Computed values

When Hf2Al3 (Fdd2) is measured, a = 9.529, b = 13.763, c = 5.522 Å (on the paper's own axes). When Hf2Al3 [Fdd2] (c < a < b setting) is calculated with r2SCAN meta-GGA, the lattice constant a is 9.493 Å, the lattice constant b is 13.765 Å and the lattice constant c is 5.496 Å.
We ran transition-state theory on ωB97M-V//r2SCAN+rVV10 on the etch step (*Si)2(*SiH)SiH + HF(g) + H2O(g) → (*Si)(*SiH)SiHF + *SiH + H2O(g) (HF breaking the Si-Si back bond, with H2O as the proton's relay) on Si(100)-(2×1):H with one H on each dimer atom (1.18 nm² surface cell) (remark: r2SCAN+rVV10 missed its lab check on barriers) and found that its log10 of the rate constant of crossing the barrier in s⁻¹ (from the adsorbed state, 25 °C) is -17.2, its log10 of the rate constant of crossing the barrier in s⁻¹ (from the adsorbed state, 250 °C) is -5.2 and its log10 of the rate constant of crossing the barrier in s⁻¹ (from the adsorbed state, 600 °C) is 1.2.